compound & theory & volume [Å³/atom] & experiment \\
\hline
R8 Ge & GFN1-xTB (tight binding) & 22 & Ge (Fd-3m): volume 22.63 Å³/atom (diffraction) \\